DFT results

According to DFT-PBEsol, an AlRu2Mo(110) slab (Fm-3m) (film thickness 8.6 Å) has a work function of 4.71 eV. At the DFT-PBE level, SnPb4S4Se (I4mm) shows a hole effective mass (harmonic mean over directions) of 0.233 m_0. According to WC, the (001) surface of CoFe (Cmme) (7.9 Å film) has a D(E) averaged from about 0.2 eV below to about 0.2 eV above E_F of 1.297 states/eV per atom, a spin polarisation of the electronic states near the Fermi level of -73.78 % and a highest spin moment of any atom of 2.695 μ_B. According to HSE06@PBE, 3R-molybdenum diselenide (R3m) has a calculated minimum direct band gap of 1.816 eV. In experiments on MoSe2 (P63/mmc), the smallest direct gap is 1.42 eV (bulk). At the DFT-r2SCAN level, a ZrSi2-type hafnium digermanide(001) slab (film thickness 3.8 Å) shows a surface formation energy of 1.28 J m-2. According to DFT-PBEsol, the Se_Te defect (site 1 of 2) in tellurium (P4/mmm) (12.5% Se doping) has a D(E) averaged from about 0.4 eV below to about 0.4 eV above E_F of 0.553 states/eV per atom. At the PET-MAD-S 1.6 (machine-learned potential) level, rock-salt CsCl (Fm-3m) shows a volume of 42.7 Å³/atom. As measured, it has a volume of 43.24 Å³/atom (diffraction). At the HSE06@PBE level, a KO3Br(11-20) slab (R3m) (film thickness 12.1 Å) shows a calculated band gap of 5.65 eV. According to DFT-PBE, an Au2LaSi2(100) slab (I4/mmm) (film thickness 8.8 Å) has a work function of 4.00 eV. According to DFT-HSE06, the (11-20) surface of HgCdSeTe (R3m) (4.6 Å film) has a calculated band gap of 2.31 eV. At the MACE-MPA-0 (machine-learned potential) level, the P_O defect in rutile (titanium dioxide) (substitution level 1/16) shows a substitution energy of 6.98 eV. At the DFT-PBEsol level, Sn4Si4C5Ge3 (Pm) shows a formation energy per atom of 0.48 eV per atom. At the DFT (LDA) level, the (11-20) surface of Cd2SeTe (P3m1) (6.7 Å film) shows a calculated band gap of 1.82 eV. At the DFT-PBEsol level, a CuPtCo(11-20) slab (P3m1) (film thickness 6.6 Å) shows a D(E) averaged from about 0.2 eV below to about 0.2 eV above E_F of 1.054 states/eV per atom, a spin polarisation of the electronic states near the Fermi level of -56.21 % and a highest spin moment of any atom of 1.972 μ_B. According to DFT (LDA), the B_Si defect in alpha-cristobalite silica (12.5% B doping) has a cell spin magnetic moment of 1 μ_B and a highest spin moment of any atom of 0.187 μ_B. At the DFT (LDA) level, a GeSi3(100) slab (C2/m) (H-terminated 18.9 Å slab) shows an ionization potential (IP) of 4.70 eV. At the DFT-PBEsol level, a MgBeO2(11-20) slab (P3m1) (film thickness 4.5 Å) shows a conduction band minimum below the vacuum level of 2.25 eV. At the DFT-PBE level, a nanosheet of MoWTeS3 (remark: doubtful) shows a conduction band minimum below the vacuum level of 3.57 eV. At the rSCAN level, As substituting for Se in Cd2SSe (R3m) (under +0.5% of biaxial strain in the (0001) plane ({111} on the underlying cubic axes), 25% As) shows a calculated largest spacing between adjacent energy levels near the Fermi level of 0.754 eV and a calculated energy gap between occupied and unoccupied states of 0.000 eV. According to DFT-PBEsol, α-silicon nitride has a lattice parameter along the a axis of 7.771 angstrom and a lattice parameter c of 5.633 angstrom. Experiment gives it a = 7.748, c = 5.618 Å (α, 298 K). According to DFT-PBE, the (010) surface of TiSi (Cmmm) (4.1 Å film) has a work function of 3.63 eV. At the PBE+D3 level, Bi2Sb2Se3TeS2 (Pm) (remark: doubtful: the gap is so narrow that the bands may be inverted) shows an electron band mass of 0.26 m_0. At the DFT-PBEsol level, a C40 chromium disilicide(0001) slab (film thickness 4.2 Å) shows a surface formation energy of 2.15 J m-2. According to DFT-PBEsol, the Ag_Mg defect in MgKAs (P6_3mc) (substitution level 1/8) (remark: doubtful: the moment doesn't fit the electron count, so bands are partly filled on this k-mesh) has a cell spin magnetic moment of 0.556 μ_B and a highest spin moment of any atom of 0.068 μ_B.